Computed values

Compound; Space group; System; Theory; Remark; Result; observed
ordered In0.75Ga0.25P0.5As0.5; No. 6; -; DFT (PBE); -; atomic volume 27 Å³/atom; -
4H-SiC; P63mc; -3% uniaxial strain along [0001]; DFT (PBEsol); -; mean lateral strain ε_lat 0.321 %; -
ScLu2YO6; No. 146; -; hybrid DFT (HSE06); -; computed smallest direct gap 5.917 eV; -
ordered In0.5Al0.5Sn2P; No. 187; -; rVV10; doubtful; total density of states (TDOS) at EF 0.495 states/eV per atom; -
Sb6AlP4As3; No. 160; -; WC; -; average DOS within approximately ±0.4 eV of the Fermi level 0.205 states/eV per atom; -
ordered In0.5Ga0.5N; No. 115; -; GW (G0W0@PBE); -; computed bandgap 0.8 eV; In0.5Ga0.5N (alloy, wurtzite, P63mc): band gap = 1.75 eV (film, 295 K, optical absorption)
ScTaO4; P-4m2; at 10 GPa; LDA (VWN); -; reciprocal of the direction-averaged inverse hole effective mass 1.119 m_e; -
zinc blende germanium carbide; No. 216; -; GFN1-xTB (tight binding); -; conduction-band effective mass 0.36 m_e; -
Hf2ZrS6; -; sheet; DFT (PBE); -; reciprocal of the direction-averaged inverse hole effective mass 0.257 m_e; -
delta-SnAu; -; -; DFT (PBE); -; "average DOS within approximately ±0.2 eV of the Fermi level 0.326 states/eV per atom; mean magnitude of the group velocity on the Fermi surface 11.52 10⁵ m/s"; -
PtTiS2Se2; No. 12; -; rVV10; -; E_f -0.7 eV per atom; -
TiCoY2O6; No. 225; -; DFT (r2SCAN); doubtful: it includes the strain energy of another functional's geometry; E_f -2.9 eV per atom; -
ordered In0.5Al2.5NAs2; No. 25; -; DFT (PBEsol); -; atomic volume 19 Å³/atom; -
Ni3Pd; No. 65; biaxially strained by -2.4% in the (100) plane; DFT (PBE); -; net magnetization 0.6 μB/atom; unstrained Ni0.75Pd0.25 (alloy, Fm-3m): saturation moment per atom = 0.59 μB
beta-tridymite silicon(IV) oxide; No. 194; biaxially strained by +0.8% in the (10-10) plane; non-SCC DFTB (tight binding); -; atomic volume 16 Å³/atom; unstrained SiO2 (P63/mmc): volume = 15.23 Å³/atom (diffraction)
In3Sc2Y3N8; No. 8; biaxially strained by +3% in the (010) plane; PBE0; -; computed bandgap 2.6 eV; -
Ni2YGe2; No. 139; -; DFT (r2SCAN); -; atomic volume 16 Å³/atom; -
Al2LuYO6; No. 164; biaxially strained by -0.8% in the (10-10) plane; mBJ; -; conduction-band effective mass 0.47 m_e; -
SnGe2HfO8; No. 35; -; PET-MAD-S 1.6 (machine-learned potential); -; bulk modulus B0 223 GPa; -
Fe2Pt2Cu3; I4/mmm; -; DFT (PBE); -; "average DOS within approximately ±0.2 eV of the Fermi level 0.578 states/eV per atom; electron spin polarization in an energy window around EF -39.92 %; maximum atom-resolved spin moment 2.846 μ_B"; -
Zn5CdTe6; No. 156; -; PET-OMAD-S (machine-learned potential); -; "GH 21.16 GPa; VRH Young's modulus 54.96 GPa; C11 73.37 GPa; C12 33.70 GPa; C13 25.99 GPa; C33 92.27 GPa"; -
LuN; Fm-3m; -; DFT (PBEsol); -; atomic volume 13 Å³/atom; volume = 13.53 Å³/atom (diffraction)
ZrSiO4; Pmma; -; DFT (r2SCAN); -; computed bandgap 4.6 eV; ZrSiO4 (I41/amd): band gap = 7.1 eV (estimate from synchrotron-excited luminescence spectra)
InGa2P2As; No. 44; under uniaxial strain of -1.6% in the [100] direction; DFT (PBEsol); -; computed smallest direct gap 0.615 eV; -
Cs2CuInI6; Fm-3m; -; MACE-MPA-0+D3(BJ) (machine-learned potential); -; atomic volume 39 Å³/atom; -
3R-niobium(IV) sulfide; -; -; PBE+D3(BJ); doubtful; "Drude plasma energy ħω_p along the c axis 1.802 eV; ρ0 × λ (∥ c) 76.15 10⁻¹⁶ Ω m²"; -
ordered In0.5Al0.5P0.5As0.5; No. 25; at a pressure of 0.5 GPa; DFT (PBE); without LO-TO splitting; highest Γ-point phonon frequency 388 cm-1; -
ordered CdS0.5Se0.5; No. 156; -; PBEsol+D3(BJ); -; E_f -0.6 eV per atom; -
MoTaSe4; No. 59; +3% biaxial strain in (010), no Poisson relaxation; PBE+D3(BJ); doubtful; average DOS within approximately ±0.4 eV of the Fermi level 0.475 states/eV per atom; -
wurtzite AlN; P63mc; at 10 GPa; LAK; -; "C33 422.9 GPa; C44 130.3 GPa"; AlN (wurtzite, P63mc) at ambient pressure: C33 = 390 GPa (300 K), C44 = 124 GPa
VMgAsO6; No. 8; -; optB88-vdW; -; reciprocal of the direction-averaged inverse hole effective mass 2.219 m_e; -
ordered Ge2.5Si0.5N4; No. 82; biaxially strained by +1% in the (001) plane; HSE06@PBE; -; computed smallest direct gap 3.721 eV; -